First-principles data

- Mo6PtNi (space group P4/mmm): DFT-PBEsol density of states within about 0.2 eV of the Fermi energy 0.827 states/eV per atom
- FeCoNiPt (space group No. 123), constrained to the FePdNiPt lattice: WC density of states within about 0.2 eV of the Fermi energy 0.875 states/eV per atom, spin polarization around the Fermi energy -61.13 %, highest spin moment of any atom 2.960 μB
- Ca2WMoO8 (space group No. 5), +1% (010) biaxial strain: DFT-PBE longest O–X distance (X = first-shell neighbor) 1.938 angstrom, strain perpendicular to the (010) plane -1.476 %
- B20 CoSi (space group P213), -4.5% uniaxial strain along [110], other dimensions held: DFT-HSE06 theoretical band-gap energy 0.00 eV
- SnSSe, isolated sheet, ε_biax = +2% in plane: SCAN theoretical Eg^dir 1.703 eV
- ordered Ge1.5Si1.5N4 (space group No. 174), +2.4% (0001) biaxial strain: PET-OMat-S (machine-learned potential) energy difference ΔE with respect to the unstrained lattice 18.11 meV/atom, mean biaxial stress (tension positive) 10.13 GPa
- BaSrAl7Ge (space group No. 99), +2% (001) biaxial strain: PW91 theoretical band-gap energy 0.00 eV
- Ca2AsCl (space group No. 156), +3% (0001) biaxial strain: PBE+D3 energy difference ΔE with respect to the unstrained lattice 11.02 meV/atom, mean biaxial stress (tension positive) 1.899 GPa
- ordered Ge0.75Si0.25O2 (space group No. 10), +1% (100) biaxial strain: DFT-r2SCAN theoretical band-gap energy 2.90 eV
- CdMnSeTe (space group R3m), +1% uniaxial strain along [0001]: SCAN (remark: not the ground state) highest spin moment of any atom 4.445 μB
- tetragonal perovskite BaTiO3, uniaxial [001] strain of +2.4%, laterally clamped: SevenNet-0+D3(BJ) (machine-learned potential) (remark: without LO-TO splitting) highest phonon wavenumber at q = 0 (without LO–TO splitting) 588 1/cm; vs measured: unstrained BaTiO3 (P4mm): highest zone-centre phonon 515 cm⁻¹ (single crystal, Raman)
- BaGeO3 (space group No. 38): HSE06@PBE theoretical band-gap energy 2.51 eV